DFT results

DFT (r2SCAN) predicts that a (0 1 0)-oriented surface of Pd3P (space group No. 62) (7.4 Å thick) has a work function of 4.66 eV.

HSE06@PBE gives a sheet of ordered BiBr2.5Cl0.5 a computed band gap of 3.85 eV.

r2SCAN+D4 predicts that a sheet of InGaS2 (space group R3m) (4 layers) (remark: doubtful) has an electron affinity of 5.30 eV.

DFT (PBE) predicts that a (1 0 0)-oriented surface of ordered Ga0.2Al0.8P0.6As0.4 (space group No. 44) (5.9 Å thick) has a mean distance to the nearest neighbour of 2.382 Å, a distance between the film's outermost nuclei of 4.490 Å and a shortest distance between two atoms of 2.335 Å.

DFT (PBEsol) gives the (010) surface of brookite TiO2 (space group Pbca) (13.8 Å film) a surface energy of 1.02 J/m2. Measurements on TiO2 (brookite, Pbca) find a mean surface energy of 1 J/m² (calorimetry).

LAK predicts that Ag3LiS2 (space group No. 72) (remark: doubtful: it includes the strain energy of another functional's geometry) has an energy of formation of -0.57 eV/atom.

LAK gives a sheet of 2H-WS2 (space group P63/mmc) (1 layer) an electron affinity of 3.84 eV. Experimentally, WS2 (R3m) has an electron affinity of 3.62 eV (film, 1 layer, inverse photoemission with UPS).

hybrid DFT (HSE06) predicts that the (001) surface of TiGeO4 (space group P21/c) (7.4 Å film) has a computed band gap of 3.62 eV.